Ga₂SiSe (space group #122)
functional: r2SCAN+rVV10
phononic thermal conductivity κph parallel to the crystallographic a axis at 300 K from the BTE at the r2SCAN level: 13.00 W/mK
b-axis lattice thermal conductivity at 300 K from the Boltzmann transport equation with r2SCAN: 13.00 W/mK
c-axis lattice thermal conductivity at 300 K from the Boltzmann transport equation with r2SCAN: 11.51 W/mK
phonon mean free path at 50% cumulative lattice thermal conductivity at 300 K (BTE, r2SCAN): 115.5 nm
isotopically pure average lattice thermal conductivity at 300 K (r2SCAN, BTE): 12.85 W/mK
four-phonon contribution to the total scattering rate of heat-carrying phonons at 300 K (BTE, r2SCAN): 10.4 %

Zn₂TeSe (space group #160)
functional: r2SCAN+rVV10
phononic thermal conductivity κph parallel to the crystallographic a axis at 300 K from the BTE at the r2SCAN level: 12.24 W/mK
b-axis lattice thermal conductivity at 300 K from the Boltzmann transport equation with r2SCAN: 12.24 W/mK
c-axis lattice thermal conductivity at 300 K from the Boltzmann transport equation with r2SCAN: 11.53 W/mK
phonon mean free path at 50% cumulative lattice thermal conductivity at 300 K (BTE, r2SCAN): 101.0 nm
isotopically pure average lattice thermal conductivity at 300 K (r2SCAN, BTE): 12.53 W/mK
four-phonon contribution to the total scattering rate of heat-carrying phonons at 300 K (BTE, r2SCAN): 17.6 %

SnIn₂ZnO₆ (space group #146)
functional: DFT (r2SCAN)
phononic thermal conductivity κph parallel to the crystallographic a axis at 300 K from the BTE at the r2SCAN level: 7.03 W/mK
b-axis lattice thermal conductivity at 300 K from the Boltzmann transport equation with r2SCAN: 7.03 W/mK
c-axis lattice thermal conductivity at 300 K from the Boltzmann transport equation with r2SCAN: 6.70 W/mK
phonon mean free path at 50% cumulative lattice thermal conductivity at 300 K (BTE, r2SCAN): 57.3 nm
isotopically pure average lattice thermal conductivity at 300 K (r2SCAN, BTE): 6.97 W/mK
four-phonon contribution to the total scattering rate of heat-carrying phonons at 300 K (BTE, r2SCAN): 9.0 %

9R-BaSiO₃
functional: DFT (r2SCAN)
phononic thermal conductivity κph parallel to the crystallographic a axis at 300 K from the BTE at the r2SCAN level: 3.33 W/mK
b-axis lattice thermal conductivity at 300 K from the Boltzmann transport equation with r2SCAN: 3.33 W/mK
c-axis lattice thermal conductivity at 300 K from the Boltzmann transport equation with r2SCAN: 5.80 W/mK
phonon mean free path at 50% cumulative lattice thermal conductivity at 300 K (BTE, r2SCAN): 24.5 nm
isotopically pure average lattice thermal conductivity at 300 K (r2SCAN, BTE): 4.17 W/mK
four-phonon contribution to the total scattering rate of heat-carrying phonons at 300 K (BTE, r2SCAN): 6.7 %

YbH2 (space group Pnma)
functional: DFT (r2SCAN)
phononic thermal conductivity κph parallel to the crystallographic a axis at 300 K from the BTE at the r2SCAN level: 9.35 W/mK
b-axis lattice thermal conductivity at 300 K from the Boltzmann transport equation with r2SCAN: 10.41 W/mK
c-axis lattice thermal conductivity at 300 K from the Boltzmann transport equation with r2SCAN: 8.87 W/mK
phonon mean free path at 50% cumulative lattice thermal conductivity at 300 K (BTE, r2SCAN): 32.4 nm
isotopically pure average lattice thermal conductivity at 300 K (r2SCAN, BTE): 9.94 W/mK
four-phonon contribution to the total scattering rate of heat-carrying phonons at 300 K (BTE, r2SCAN): 10.0 %

Bi₃NdS₆ (space group #11)
functional: r2SCAN+rVV10
phononic thermal conductivity κph parallel to the crystallographic a axis at 300 K from the BTE at the r2SCAN level: 1.14 W/mK
b-axis lattice thermal conductivity at 300 K from the Boltzmann transport equation with r2SCAN: 2.74 W/mK
c-axis lattice thermal conductivity at 300 K from the Boltzmann transport equation with r2SCAN: 0.91 W/mK
phonon mean free path at 50% cumulative lattice thermal conductivity at 300 K (BTE, r2SCAN): 17.4 nm
isotopically pure average lattice thermal conductivity at 300 K (r2SCAN, BTE): 1.62 W/mK
four-phonon contribution to the total scattering rate of heat-carrying phonons at 300 K (BTE, r2SCAN): 7.5 %

Bi₂BaO₆ (space group #162)
functional: DFT (r2SCAN)
phononic thermal conductivity κph parallel to the crystallographic a axis at 300 K from the BTE at the r2SCAN level: 4.95 W/mK
b-axis lattice thermal conductivity at 300 K from the Boltzmann transport equation with r2SCAN: 4.95 W/mK
c-axis lattice thermal conductivity at 300 K from the Boltzmann transport equation with r2SCAN: 2.60 W/mK
phonon mean free path at 50% cumulative lattice thermal conductivity at 300 K (BTE, r2SCAN): 21.8 nm
isotopically pure average lattice thermal conductivity at 300 K (r2SCAN, BTE): 4.17 W/mK
four-phonon contribution to the total scattering rate of heat-carrying phonons at 300 K (BTE, r2SCAN): 6.5 %

Y2ScN3 (space group P-3m1)
functional: DFT (r2SCAN)
phononic thermal conductivity κph parallel to the crystallographic a axis at 300 K from the BTE at the r2SCAN level: 12.09 W/mK
b-axis lattice thermal conductivity at 300 K from the Boltzmann transport equation with r2SCAN: 12.09 W/mK
c-axis lattice thermal conductivity at 300 K from the Boltzmann transport equation with r2SCAN: 11.26 W/mK
phonon mean free path at 50% cumulative lattice thermal conductivity at 300 K (BTE, r2SCAN): 19.8 nm
isotopically pure average lattice thermal conductivity at 300 K (r2SCAN, BTE): 11.82 W/mK
four-phonon contribution to the total scattering rate of heat-carrying phonons at 300 K (BTE, r2SCAN): 8.9 %

orpiment (As₂S₃)
functional: r2SCAN+rVV10
phononic thermal conductivity κph parallel to the crystallographic a axis at 300 K from the BTE at the r2SCAN level: 2.96 W/mK
b-axis lattice thermal conductivity at 300 K from the Boltzmann transport equation with r2SCAN: 0.96 W/mK
c-axis lattice thermal conductivity at 300 K from the Boltzmann transport equation with r2SCAN: 6.01 W/mK
phonon mean free path at 50% cumulative lattice thermal conductivity at 300 K (BTE, r2SCAN): 24.0 nm
isotopically pure average lattice thermal conductivity at 300 K (r2SCAN, BTE): 3.43 W/mK
four-phonon contribution to the total scattering rate of heat-carrying phonons at 300 K (BTE, r2SCAN): 8.4 %
experiment: As2S3 (amorphous): thermal conductivity 0.167 W/(m K) (313 K), thermal conductivity 0.17 W/(m K) (300 K)

Zn₃CaO₄ (space group #8)
functional: DFT (r2SCAN)
phononic thermal conductivity κph parallel to the crystallographic a axis at 300 K from the BTE at the r2SCAN level: 9.80 W/mK
b-axis lattice thermal conductivity at 300 K from the Boltzmann transport equation with r2SCAN: 12.66 W/mK
c-axis lattice thermal conductivity at 300 K from the Boltzmann transport equation with r2SCAN: 7.79 W/mK
phonon mean free path at 50% cumulative lattice thermal conductivity at 300 K (BTE, r2SCAN): 24.8 nm
isotopically pure average lattice thermal conductivity at 300 K (r2SCAN, BTE): 10.30 W/mK
four-phonon contribution to the total scattering rate of heat-carrying phonons at 300 K (BTE, r2SCAN): 7.7 %

MgB₂O₄ (space group #15)
functional: DFT (r2SCAN)
phononic thermal conductivity κph parallel to the crystallographic a axis at 300 K from the BTE at the r2SCAN level: 15.89 W/mK
b-axis lattice thermal conductivity at 300 K from the Boltzmann transport equation with r2SCAN: 19.68 W/mK
c-axis lattice thermal conductivity at 300 K from the Boltzmann transport equation with r2SCAN: 30.26 W/mK
phonon mean free path at 50% cumulative lattice thermal conductivity at 300 K (BTE, r2SCAN): 33.8 nm
isotopically pure average lattice thermal conductivity at 300 K (r2SCAN, BTE): 21.62 W/mK
four-phonon contribution to the total scattering rate of heat-carrying phonons at 300 K (BTE, r2SCAN): 7.0 %

BeHg₂Te₃ (space group #36)
functional: r2SCAN+rVV10
phononic thermal conductivity κph parallel to the crystallographic a axis at 300 K from the BTE at the r2SCAN level: 0.64 W/mK
b-axis lattice thermal conductivity at 300 K from the Boltzmann transport equation with r2SCAN: 0.73 W/mK
c-axis lattice thermal conductivity at 300 K from the Boltzmann transport equation with r2SCAN: 0.78 W/mK
phonon mean free path at 50% cumulative lattice thermal conductivity at 300 K (BTE, r2SCAN): 58.1 nm
isotopically pure average lattice thermal conductivity at 300 K (r2SCAN, BTE): 0.72 W/mK
four-phonon contribution to the total scattering rate of heat-carrying phonons at 300 K (BTE, r2SCAN): 31.5 %

Na2AgSb (space group Cmcm)
functional: DFT (r2SCAN)
phononic thermal conductivity κph parallel to the crystallographic a axis at 300 K from the BTE at the r2SCAN level: 1.01 W/mK
b-axis lattice thermal conductivity at 300 K from the Boltzmann transport equation with r2SCAN: 1.09 W/mK
c-axis lattice thermal conductivity at 300 K from the Boltzmann transport equation with r2SCAN: 1.64 W/mK
phonon mean free path at 50% cumulative lattice thermal conductivity at 300 K (BTE, r2SCAN): 18.0 nm
isotopically pure average lattice thermal conductivity at 300 K (r2SCAN, BTE): 1.25 W/mK
four-phonon contribution to the total scattering rate of heat-carrying phonons at 300 K (BTE, r2SCAN): 13.4 %

InMg₂AgS₄ (space group #8)
functional: r2SCAN+rVV10
phononic thermal conductivity κph parallel to the crystallographic a axis at 300 K from the BTE at the r2SCAN level: 1.06 W/mK
b-axis lattice thermal conductivity at 300 K from the Boltzmann transport equation with r2SCAN: 2.36 W/mK
c-axis lattice thermal conductivity at 300 K from the Boltzmann transport equation with r2SCAN: 1.52 W/mK
phonon mean free path at 50% cumulative lattice thermal conductivity at 300 K (BTE, r2SCAN): 5.5 nm
isotopically pure average lattice thermal conductivity at 300 K (r2SCAN, BTE): 1.63 W/mK
4-phonon to total scattering rate ratio τ_4ph⁻¹/τ_tot⁻¹ for heat-carrying modes at 300 K (r2SCAN with dispersion correction): 27.9 %

Li₃Sb (space group #194)
functional: r2SCAN+rVV10
phononic thermal conductivity κph parallel to the crystallographic a axis at 300 K from the BTE at the r2SCAN level: 3.14 W/mK
b-axis lattice thermal conductivity at 300 K from the Boltzmann transport equation with r2SCAN: 3.14 W/mK
c-axis lattice thermal conductivity at 300 K from the Boltzmann transport equation with r2SCAN: 2.84 W/mK
phonon mean free path at 50% cumulative lattice thermal conductivity at 300 K (BTE, r2SCAN): 19.9 nm
isotopically pure average lattice thermal conductivity at 300 K (r2SCAN, BTE): 3.07 W/mK
four-phonon contribution to the total scattering rate of heat-carrying phonons at 300 K (BTE, r2SCAN): 13.5 %
experiment: Li3Sb (Fm-3m): thermal conductivity 2 W/(m K) (polycrystal, 98% dense, 300 K, less the electrons' part, laser flash with Dulong-Petit heat capacity)

MoN₂ (space group #187)
functional: DFT (r2SCAN)
phononic thermal conductivity κph parallel to the crystallographic a axis at 300 K from the BTE at the r2SCAN level: 143.19 W/mK
b-axis lattice thermal conductivity at 300 K from the Boltzmann transport equation with r2SCAN: 143.19 W/mK
c-axis lattice thermal conductivity at 300 K from the Boltzmann transport equation with r2SCAN: 181.15 W/mK
phonon mean free path at 50% cumulative lattice thermal conductivity at 300 K (BTE, r2SCAN): 298.7 nm
isotopically pure average lattice thermal conductivity at 300 K (r2SCAN, BTE): 213.33 W/mK
four-phonon contribution to the total scattering rate of heat-carrying phonons at 300 K (BTE, r2SCAN): 0.7 %

Sc₄Y₃LaO₁₂ (space group #6)
functional: DFT (r2SCAN)
phononic thermal conductivity κph parallel to the crystallographic a axis at 300 K from the BTE at the r2SCAN level: 3.01 W/mK
b-axis lattice thermal conductivity at 300 K from the Boltzmann transport equation with r2SCAN: 2.84 W/mK
c-axis lattice thermal conductivity at 300 K from the Boltzmann transport equation with r2SCAN: 3.13 W/mK
phonon mean free path at 50% cumulative lattice thermal conductivity at 300 K (BTE, r2SCAN): 35.1 nm
isotopically pure average lattice thermal conductivity at 300 K (r2SCAN, BTE): 2.99 W/mK
four-phonon contribution to the total scattering rate of heat-carrying phonons at 300 K (BTE, r2SCAN): 13.1 %

CsPN₂ (space group #15)
functional: DFT (r2SCAN)
phononic thermal conductivity κph parallel to the crystallographic a axis at 300 K from the BTE at the r2SCAN level: 6.08 W/mK
b-axis lattice thermal conductivity at 300 K from the Boltzmann transport equation with r2SCAN: 0.84 W/mK
c-axis lattice thermal conductivity at 300 K from the Boltzmann transport equation with r2SCAN: 47.76 W/mK
phonon mean free path at 50% cumulative lattice thermal conductivity at 300 K (BTE, r2SCAN): 26.3 nm
isotopically pure average lattice thermal conductivity at 300 K (r2SCAN, BTE): 16.59 W/mK
four-phonon contribution to the total scattering rate of heat-carrying phonons at 300 K (BTE, r2SCAN): 19.3 %

ZnHgTe₂ (space group #122)
functional: r2SCAN+rVV10
phononic thermal conductivity κph parallel to the crystallographic a axis at 300 K from the BTE at the r2SCAN level: 1.05 W/mK
b-axis lattice thermal conductivity at 300 K from the Boltzmann transport equation with r2SCAN: 1.05 W/mK
c-axis lattice thermal conductivity at 300 K from the Boltzmann transport equation with r2SCAN: 1.12 W/mK
phonon mean free path at 50% cumulative lattice thermal conductivity at 300 K (BTE, r2SCAN): 41.3 nm
isotopically pure average lattice thermal conductivity at 300 K (r2SCAN, BTE): 1.08 W/mK
four-phonon contribution to the total scattering rate of heat-carrying phonons at 300 K (BTE, r2SCAN): 32.4 %

Bi₂Ca₃Ge₃O₁₂ (space group #230)
functional: DFT (r2SCAN)
phononic thermal conductivity κph parallel to the crystallographic a axis at 300 K from the BTE at the r2SCAN level: 1.59 W/mK
b-axis lattice thermal conductivity at 300 K from the Boltzmann transport equation with r2SCAN: 1.59 W/mK
c-axis lattice thermal conductivity at 300 K from the Boltzmann transport equation with r2SCAN: 1.59 W/mK
phonon mean free path at 50% cumulative lattice thermal conductivity at 300 K (BTE, r2SCAN): 7.2 nm
isotopically pure average lattice thermal conductivity at 300 K (r2SCAN, BTE): 1.64 W/mK
four-phonon contribution to the total scattering rate of heat-carrying phonons at 300 K (BTE, r2SCAN): 6.6 %

1T-HfSe₂ (space group #164)
functional: r2SCAN+rVV10
phononic thermal conductivity κph parallel to the crystallographic a axis at 300 K from the BTE at the r2SCAN level: 11.41 W/mK
b-axis lattice thermal conductivity at 300 K from the Boltzmann transport equation with r2SCAN: 11.41 W/mK
c-axis lattice thermal conductivity at 300 K from the Boltzmann transport equation with r2SCAN: 2.21 W/mK
phonon mean free path at 50% cumulative lattice thermal conductivity at 300 K (BTE, r2SCAN): 69.4 nm
isotopically pure average lattice thermal conductivity at 300 K (r2SCAN, BTE): 8.43 W/mK
four-phonon contribution to the total scattering rate of heat-carrying phonons at 300 K (BTE, r2SCAN): 6.2 %

MgCd2Se2S (space group Cmc21)
functional: r2SCAN+rVV10
phononic thermal conductivity κph parallel to the crystallographic a axis at 300 K from the BTE at the r2SCAN level: 3.89 W/mK
b-axis lattice thermal conductivity at 300 K from the Boltzmann transport equation with r2SCAN: 4.09 W/mK
c-axis lattice thermal conductivity at 300 K from the Boltzmann transport equation with r2SCAN: 4.45 W/mK
phonon mean free path at 50% cumulative lattice thermal conductivity at 300 K (BTE, r2SCAN): 149.2 nm
isotopically pure average lattice thermal conductivity at 300 K (r2SCAN, BTE): 4.22 W/mK
four-phonon contribution to the total scattering rate of heat-carrying phonons at 300 K (BTE, r2SCAN): 20.2 %

V₂InO₅ (space group #63)
functional: DFT (r2SCAN)
remark: without scattering by electrons or spins; metallic, and in good metals electrons carry most of the heat; the lattice part leaves out scattering by electrons, so may be too high
phononic thermal conductivity κph parallel to the crystallographic a axis at 300 K from the BTE at the r2SCAN level: 5.21 W/mK
b-axis lattice thermal conductivity at 300 K from the Boltzmann transport equation with r2SCAN: 3.77 W/mK
c-axis lattice thermal conductivity at 300 K from the Boltzmann transport equation with r2SCAN: 4.37 W/mK
isotopically pure average lattice thermal conductivity at 300 K (r2SCAN, BTE): 4.45 W/mK
r2SCAN Boltzmann-transport lattice thermal conductivity κl along the best-conducting direction at 300 K: 5.21 W/mK

FeSbSe (space group #14)
functional: r2SCAN+rVV10
phononic thermal conductivity κph parallel to the crystallographic a axis at 300 K from the BTE at the r2SCAN level: 17.74 W/mK
b-axis lattice thermal conductivity at 300 K from the Boltzmann transport equation with r2SCAN: 16.74 W/mK
c-axis lattice thermal conductivity at 300 K from the Boltzmann transport equation with r2SCAN: 17.72 W/mK
phonon mean free path at 50% cumulative lattice thermal conductivity at 300 K (BTE, r2SCAN): 97.8 nm
isotopically pure average lattice thermal conductivity at 300 K (r2SCAN, BTE): 17.95 W/mK
four-phonon contribution to the total scattering rate of heat-carrying phonons at 300 K (BTE, r2SCAN): 1.8 %